formula  space group  case  functional  result  lab value
VLa3O7  P63, no. 173  -  DFT-r2SCAN  bulk modulus 109 GPa  -
Mg2C3  C2/m  (010) surface  DFT-r2SCAN  ionization energy 4.24 eV  -
V12Ni8GeSi3  R-3m  -  DFT-r2SCAN  net magnetic moment 0.85 μB/atom  -
LiSrYMg3N4  P21/m  -  DFT-r2SCAN  shear modulus 86 GPa; Young's modulus 206 GPa  -
bismuth ferrite  R-3, no. 148  -  r2SCAN+U+rVV10  net magnetic moment 0.00 μB/atom  BiFeO3 (perovskite): saturation moment per atom = 0.01 μB (in a saturating field, 5 K, weak ferromagnetism of canted antiferromagnet, epitaxial film, SQUID magnetometry)
(0001)-oriented dicalcium nitride surface  R-3m, no. 166  -  r2SCAN+rVV10  work function 3.60 eV  Ca2N (R-3m): work function = 2.6 eV (photoemission)
Co3VSi6  P-4c2, no. 116  -  DFT-r2SCAN  net magnetic moment 0.00 μB/atom  -
Mo4TaHf3C8  P2/m, no. 10  -  DFT-r2SCAN  volume 11.1 Å³/atom  -
Hf2Bi2N  P-3m1  -  DFT-r2SCAN  formation energy -0.82 eV/atom  -
Nb12Ta6LiC15S6  P31m, no. 157  -  DFT-r2SCAN  density 8.26 g/cm³; cohesive energy 7.29 eV/atom; states at Fermi level 0.151 per eV per atom  -
K3CsSi2As4  Cm, no. 8  -  DFT-HSE06  calculated least direct gap 2.14 eV; calculated band gap with spin-orbit coupling 1.66 eV  -
PdAlF7  P21/c  -  DFT-HSE06  calculated band gap 2.59 eV  -
W2V2O11  Pnma, no. 62  -  DFT-r2SCAN  formation energy -2.29 eV/atom  -
GeSBrCl  Pna21  -  DFT-r2SCAN  density 2.91 g/cm³; energy above competing phases 6 meV/atom; cohesive energy 3.07 eV/atom  -
RbTaNb12O33  Pmmm  -  DFT-r2SCAN  mean surface energy of the equilibrium shape 0.35 J/m²; share of the equilibrium shape on its main form of face 70 %; flatness of the equilibrium shape 4.75; elongation of the equilibrium shape 1.6; sphericity of the equilibrium shape 0.56; formation energy of a 5 nm particle -2.802 eV per atom  -
Al2RuMg  Fm-3m, no. 225  -  DFT-r2SCAN  density 5.05 g/cm³; cohesive energy 4.11 eV/atom; states at Fermi level 0.568 per eV per atom  -
lead(II) iodide  Fd-3m, no. 227  -  r2SCAN+rVV10  density 5.94 g/cm³; energy above competing phases -729 meV/atom; cohesive energy 2.73 eV/atom  PbI2 (P-3m1): density = 6.2 g/cm³ (300 K), cohesive energy = 140.5 kcal/mol (298 K)
SbP2N4  R3m, no. 160  -  r2SCAN+rVV10  formation energy -0.31 eV/atom  -
Tc2Pb8O11  P4/nnc, no. 126  -  DFT-HSE06  calculated least direct gap 1.09 eV  -
Ti11Ca12H2O33  P1, no. 1  neutral titanium vacancy (VTi), Ti-rich conditions  r2SCAN+U  formation energy 2.16 eV  -
(01-15)-oriented Lu4Ba3O9 surface  R32, no. 155  -  DFT-r2SCAN  surface energy 1.11 J/m2  -
Fe2Mn3Ge2Si  Cmcm, no. 63  -  DFT-r2SCAN  largest atomic moment 3.37 μB; magnetisation 1.56 T; size of the spin polarisation at Fermi level 44 %; lead of parallel spins over the best other order 27 meV per magnetic atom  -
indium monofluoride  Cmcm, no. 63  -  optB86b-vdW  density 5.22 g/cm³; energy above competing phases 54 meV/atom  -
In2Sc2S  R-3m, no. 166  -  DFT-HSE06  calculated band gap 0.00 eV  -
Co10Ge3Si7  Pmc21, no. 26  -  DFT-r2SCAN  bulk modulus 180 GPa  -
Zr3Hf5Sc2C5N5  P2/c, no. 13  -  DFT-r2SCAN  density 9.46 g/cm³; energy above competing phases 16 meV/atom; cohesive energy 7.56 eV/atom; states at Fermi level 0.17 per eV per atom  -
W2HfBaK2O9  P3m1, no. 156  neutral oxygen vacancy (VO)  DFT-r2SCAN  change of the net moment by a vacancy 1.09 μB  -
aluminum monotelluride  P63/mmc, no. 194  -  a fit to the RPA's screening (on r2SCAN's bands)  inverse range of the screening 1.13 Å⁻¹  -
(001)-oriented Rh6Pd30Te23 surface  P1, no. 1  -  DFT-r2SCAN  adsorption energy of whole H2S in r2SCAN -0.54 eV  -
CuNi4O5  Pnnm  -  r2SCAN+U  bulk modulus 199 GPa  -
Ir5FeMg2B2  P4/mbm, no. 127  -  DFT-r2SCAN  formation energy -0.49 eV/atom  -
(10-10)-oriented calcium metaborate surface  P63, no. 173  -  DFT-r2SCAN  surface energy 1.32 J/m2  -